DFT results

Formula, Space group, Case, Method, Remark, Result, measured
Ba2ScBiO6, "Fm-3m, No. 225", -, AK13, -, mean clamped-ion dielectric constant 4.567; orientationally averaged refractive index in the long-wavelength limit 2.137; optical anisotropy Δn (n_e − n_o) 0.000, -
KCoO2, P63/mmc, -, GGA-PBEsol, doubtful, mean clamped-ion dielectric constant 8.171; orientationally averaged refractive index in the long-wavelength limit 2.858, -
BaSrSbCl, "R3m, No. 160", -, GGA-PBEsol, doubtful, mean clamped-ion dielectric constant 7.134; orientationally averaged refractive index in the long-wavelength limit 2.671, -
CuHgScTe3, "Cm, No. 8", -, GGA-PBEsol, doubtful, mean clamped-ion dielectric constant 12.20; orientationally averaged refractive index in the long-wavelength limit 3.493, -
TlVN2, Fd-3m, -, SG4, doubtful, mean clamped-ion dielectric constant 20.61; orientationally averaged refractive index in the long-wavelength limit 4.540, -
rock-salt NaCl, Fm-3m, -, GGA-PBEsol, -, mean clamped-ion dielectric constant 2.570; orientationally averaged refractive index in the long-wavelength limit 1.603; optical anisotropy Δn (n_e − n_o) 0.000, "electronic permittivity = 2.34, refractive index = 1.5443 (visible light)"
Li3ReO4, "Imm2, No. 44", -, GGA-PBEsol, doubtful, mean clamped-ion dielectric constant 4.192; orientationally averaged refractive index in the long-wavelength limit 2.047, -
AlPGeS, "P3m1, No. 156", -, HLE16, -, mean clamped-ion dielectric constant 6.080; orientationally averaged refractive index in the long-wavelength limit 2.466; optical anisotropy Δn (n_e − n_o) -0.629, -
Cs2GeClBr3, Immm, -, GGA-PBEsol, doubtful, mean clamped-ion dielectric constant 5.847; orientationally averaged refractive index in the long-wavelength limit 2.418, -
AsInS2, "R3m, No. 160", -, GGA-PBEsol, doubtful, mean clamped-ion dielectric constant 24.38; orientationally averaged refractive index in the long-wavelength limit 4.937, -
Cs2Rb2HgSb2, "R-3m, No. 166", -, HLE16, -, mean clamped-ion dielectric constant 4.101; orientationally averaged refractive index in the long-wavelength limit 2.025, -
lithium nitride, "P6/mmm, No. 191", +1% biaxial strain in the (0001) plane, GGA-PBEsol, doubtful, mean clamped-ion dielectric constant 5.944; orientationally averaged refractive index in the long-wavelength limit 2.438, "unstrained Li3N (P6/mmm): refractive index = 2.12 (at 589 nm, only one index listed)"
MgCdZnSe3, "Imm2, No. 44", -, GGA-PBEsol, doubtful, mean clamped-ion dielectric constant 6.499; orientationally averaged refractive index in the long-wavelength limit 2.549, -
Al2CuAgO4, "P-6m2, No. 187", -, EV93, -, mean clamped-ion dielectric constant 5.475; orientationally averaged refractive index in the long-wavelength limit 2.340; optical anisotropy Δn (n_e − n_o) -0.189, -
KCuF6, "R-3, No. 148", -, GGA-PBEsol, doubtful, mean clamped-ion dielectric constant 3.892; orientationally averaged refractive index in the long-wavelength limit 1.973, -
aluminum antimonide, -, -, PBEsol+D3(BJ), -, mean clamped-ion dielectric constant 12.03; orientationally averaged refractive index in the long-wavelength limit 3.468; optical anisotropy Δn (n_e − n_o) 0.000, "electronic permittivity = 10.24 (300 K), refractive index = 3.2 (optical region)"
Ba2MgSeO6, "Fm-3m, No. 225", -, GGA-PBEsol, doubtful, mean clamped-ion dielectric constant 4.582; orientationally averaged refractive index in the long-wavelength limit 2.141, -
LiLuNiGe, F-43m, -, GGA-PBEsol, doubtful, mean clamped-ion dielectric constant 22.01; orientationally averaged refractive index in the long-wavelength limit 4.691, -
Rb2Sn2O3, R-3m, +1.2% shear strain between [1-100] and [0001], GGA-PBEsol, doubtful, mean clamped-ion dielectric constant 5.248; orientationally averaged refractive index in the long-wavelength limit 2.291, -
TaNbN2, Imm2, -1% biaxial strain in the (001) plane, GGA-PBEsol, doubtful, mean clamped-ion dielectric constant 22.13; orientationally averaged refractive index in the long-wavelength limit 4.704, -
Cs2US4, I4/mmm, -, r²SCAN, doubtful, mean clamped-ion dielectric constant 6.952; orientationally averaged refractive index in the long-wavelength limit 2.637, -
RbInP, "C2/m, No. 12", -, GGA-PBEsol, doubtful, mean clamped-ion dielectric constant 9.502; orientationally averaged refractive index in the long-wavelength limit 3.083, -
ordered Mg0.5Cd0.5Se, "P3m1, No. 156", -, GGA-PBEsol, doubtful, mean clamped-ion dielectric constant 5.952; orientationally averaged refractive index in the long-wavelength limit 2.440, -
GaAl5As6, "Pmm2, No. 25", "+2.4% biaxial strain in the (001) plane, other dimensions held", GGA-PBEsol, doubtful, mean clamped-ion dielectric constant 10.72; orientationally averaged refractive index in the long-wavelength limit 3.275, -
B4P3As, I-42m, -3% uniaxial strain along [001], GGA-PBEsol, doubtful, mean clamped-ion dielectric constant 9.612; orientationally averaged refractive index in the long-wavelength limit 3.100, -
H4PbPCl3, R3, -, GGA-PBEsol, doubtful, mean clamped-ion dielectric constant 4.359; orientationally averaged refractive index in the long-wavelength limit 2.088, -
Ca3In2O5Se, "P4/mmm, No. 123", -, EV93, -, mean clamped-ion dielectric constant 4.759; orientationally averaged refractive index in the long-wavelength limit 2.182, -
RbK4CuBi2, "R-3m, No. 166", -, AK13, -, mean clamped-ion dielectric constant 5.228; orientationally averaged refractive index in the long-wavelength limit 2.286; optical anisotropy Δn (n_e − n_o) 0.455, -
ordered RbCd0.5Zn0.5F3, "Fm-3m, No. 225", -, HLE16, -, mean clamped-ion dielectric constant 1.978; orientationally averaged refractive index in the long-wavelength limit 1.406; optical anisotropy Δn (n_e − n_o) 0.000, -
BaAg2SiS3Se, "P21, No. 4", -, GGA-PBEsol, doubtful, mean clamped-ion dielectric constant 7.032; orientationally averaged refractive index in the long-wavelength limit 2.652, -
cubic cesium silver bismuth chloride, -, -, GGA-PBEsol, -, mean clamped-ion dielectric constant 4.462; orientationally averaged refractive index in the long-wavelength limit 2.112; optical anisotropy Δn (n_e − n_o) 0.000, -
ordered Mg0.6Hg0.4S0.2Te0.8, "R3m, No. 160", -, r²SCAN, doubtful, mean clamped-ion dielectric constant 7.149; orientationally averaged refractive index in the long-wavelength limit 2.674, -